DFT results

[r2SCAN+rVV10] rock-salt magnesium sulfide (Fm-3m): bulk modulus = 82 GPa [experimental value: bulk modulus 78.9 GPa]
[r²SCAN] LiCa2FeN2 (P42/mnm): bulk modulus = 77 GPa
[r²SCAN] famatinite Cu3S4Sb (I-42m): bulk modulus = 77 GPa
[GGA-PBEsol] intermetallic Mn2Fe3Al4 (P-3m1): bulk modulus = 166 GPa
[r²SCAN] Ge7N10Ra (Pc): bulk modulus = 133 GPa
[r²SCAN] intermetallic Fe5Pt4 (I4/mmm): bulk modulus = 207 GPa
[r2SCAN+rVV10] copper(I) sulfide (P43212): bulk modulus = 108 GPa
[r2SCAN+rVV10] Al2CaGe2O8 (P-1): bulk modulus = 83 GPa
[r²SCAN] CrInO6Te (P321): bulk modulus = 182 GPa
[r2SCAN+U] nickel titanium oxide (Ni15Ti4O24) (P-3m1): bulk modulus = 194 GPa
[r2SCAN+U] gallium tantalate (I41md): bulk modulus = 233 GPa
[r²SCAN] manganese cobalt silicide (Mn3CoSi4) (R3): bulk modulus = 186 GPa
[r2SCAN+rVV10] intermetallic Ta8Os (R-3): bulk modulus = 226 GPa
[r2SCAN+rVV10] AsBaFZn (P4/nmm): bulk modulus = 58 GPa [experimental value: bulk modulus 56 GPa (powder, synchrotron XRD in a diamond anvil cell to 17.5 GPa)]
[r2SCAN+rVV10] Cu3SbS3 (P212121): bulk modulus = 49 GPa
[r²SCAN] strontium indium phosphide (Sr3In2P4) (Pnnm): bulk modulus = 46 GPa
[r2SCAN+D4] intermetallic IrPt (R-3m): bulk modulus = 326 GPa [experimental value: Ir0.5Pt0.5 (fcc solid solution, Fm-3m): bulk modulus 321 GPa (300 K, synchrotron XRD in diamond anvil cell)]
[r²SCAN] lead scandium sulfide (PbSc2S4) (Pnma): bulk modulus = 74 GPa
[r²SCAN] potassium hafnium sulfide (KHf4S8) (R-3m): bulk modulus = 26 GPa
[r²SCAN] intermetallic Mn4FeAl5 (C2/m): bulk modulus = 104 GPa
[r²SCAN] Sr3SbBO3 (P63/mmc): bulk modulus = 57 GPa
[r²SCAN] magnesium sesquicarbide (C2/m): bulk modulus = 117 GPa [experimental value: bulk modulus 103 GPa (β, monoclinic)]
[r²SCAN] rhodium tin boride (Rh3SnB) (Pm-3m): bulk modulus = 216 GPa
[r2SCAN+rVV10] RbCdInAs2 (P3m1), no spin: bulk modulus = 37 GPa